[MACE-MPA-0 (machine-learned potential)] tetragonal CuNi₂W in P4/mmm: bulk modulus K = 187 GPa
[GGA-PBEsol] SrCaWMoO8 in I-4 (remark: doubtful): effective mass of electrons = 2.84 m0
[GGA-PBEsol] BaAg2Sn3 in P6/mmm: bulk modulus K = 55 GPa
[rVV10] PoCl in C2/m, +1.5% biaxial strain in the (001) plane (remark: without LO-TO splitting): highest phonon wavenumber at q = 0 (without LO–TO splitting) = 208 cm⁻¹
[MACE-MPA-0 (machine-learned potential)] orthorhombic YZr₃ in Pmm2: Voigt–Reuss–Hill shear modulus = 37.02 GPa, VRH-averaged elastic modulus E = 96.08 GPa, Voigt-Reuss-Hill Poisson ratio ν_VRH = 0.298, longitudinal acoustic velocity (polycrystalline average) = 4.612 km s⁻¹, polycrystalline transverse sound velocity = 2.476 km s⁻¹, elastic Debye temperature θD = 281.8 K
[MACE-MPA-0 (machine-learned potential)] trigonal CaMg₂P₂ in P3̄m1: elastic stiffness coefficient c44 = 44.92 GPa, Voigt-Reuss-Hill Poisson ratio ν_VRH = 0.236, longitudinal acoustic velocity (polycrystalline average) = 7.149 km s⁻¹, polycrystalline transverse sound velocity = 4.203 km s⁻¹, elastic Debye temperature θD = 498.6 K
[LDA] Sc2NS in P63/mmc: mean density of states in a window of roughly ±0.2 eV centred on EF = 0.383 states/eV per atom
[MACE-MPA-0 (machine-learned potential)] O₂Ti(B) in C2/m: mean atomic volume = 12.3 Å3/atom [experiment: TiO2 (P42/mnm): volume = 10.41 Å³/atom (diffraction)]
[PET-OMat-S (machine-learned potential)] hexagonal MoN₂Zn in P6₃mc: frequency of the lowest Γ-point optical mode (negative values denote imaginary frequencies) = 51.72 cm⁻¹
[revTPSS] cubic Ca₄Po₃Te in Pm3̄m: mean atomic volume = 34.2 Å3/atom
[r²SCAN] cubic BaPbSr in F4̄3m: crystal density = 5.041 g cm⁻³, mean nearest-neighbour distance = 3.589 Å, lattice parameter along the a axis = 8.288 Å, mean distance d_avg of the 8 nearest atoms from the Pb site = 3.589 Å
[HSE] orthorhombic NiSi₂Y₂Zn in Pmm2, pressurized to 7.5 GPa (remark: doubtful: the cell's symmetry or starting geometry may have kept it from a lower structure): mean atomic volume = 17.7 Å3/atom
[r²SCAN] CoO₂Pt delafossite, strained +0.75% in shear between [0001] and [112̄0]: electron-phonon coupling strength λ = 0.065, mean free path of electrons at room temperature = 66.49 nm
[r²SCAN] SrTa2O6 in P-31m, on the lattice of BaTa2O6: mean nearest-neighbour distance = 2.079 Å, mean distance d_avg of the 6 nearest atoms from the Sr site = 2.683 Å
[LDA] tetragonal Al₂BGaN₄ in I4̄, pressurized to 3 GPa: calculated minimum vertical band gap = 3.050 eV
[r2SCAN+D4] tetragonal BInSb₂ in P4̄m2: mean density of states in a window of roughly ±0.2 eV centred on EF = 0.074 states/eV per atom
[GGA-PBEsol] monoclinic Hf₂La₂O₇ in C2/m: calculated minimum vertical band gap = 4.240 eV
[r²SCAN] Cs2Li3I5 in C2/m: effective mass of electrons = 0.34 m0
[LDA] rhombohedral ordered Cd₀.₂Zn₀.₈Te in R3m: ΔHf = -0.40 eV atom⁻¹
[GGA-PBEsol] chalcopyrite CuGaS2 in I-42d: mean atomic volume = 18.6 Å3/atom [experiment: volume = 18.72 Å³/atom (diffraction)]
[vdW-DF-cx] tetragonal Ca₄O₃S in I4̄2m, pressurized to 12 GPa: mean atomic volume = 15.3 Å3/atom
[AM05] hexagonal Mg₅Si in P6̄2m: mean atomic volume = 20.6 Å3/atom
[optB88-vdW] rhombohedral ordered Ga₀.₂₅Al₁.₇₅NSb in R3m: calculated energy gap = 0.00 eV
[HSE] CaWO4 in I41/a, at 6 GPa: calculated energy gap = 5.79 eV
[HSE12] tetragonal LuSe₈V₂Y in I4̄, (001)-plane biaxial strain: -0.75%: calculated minimum vertical band gap = 1.159 eV
[HSEsol] 1T-PtTe₂, strained +2.25% in shear between [11̄00] and [112̄0]: mean density of states in a window of roughly ±0.2 eV centred on EF = 0.307 states/eV per atom, average Fermi velocity = 5.764 10⁵ m/s, E(ε) − E(0) = 2.410 meV atom⁻¹, σ_shear = 1.411 GPa
[rSCAN] cubic AuNaSe in F4̄3m: mean atomic volume = 22.4 Å3/atom
[GGA-PBEsol] RbAlPH in P63mc, +1.5% biaxial strain in the (0001) plane (remark: without LO-TO splitting): highest phonon wavenumber at q = 0 (without LO–TO splitting) = 1654 cm⁻¹
[LAK] tetragonal AlTi₂Zn in I4/mmm: calculated energy gap = 0.00 eV
[GGA-PBEsol] In6PAs5 in C222: bulk modulus K = 57 GPa
[HSE] tetragonal InMnP in P4/nmm: mean density of states in a window of roughly ±0.2 eV centred on EF = 0.497 states/eV per atom
[r²SCAN] orthorhombic AsBi₃Ga₃In in Amm2, at the lattice parameters of InAl₃AsBi₃ (remark: without LO-TO splitting): highest phonon wavenumber at q = 0 (without LO–TO splitting) = 214 cm⁻¹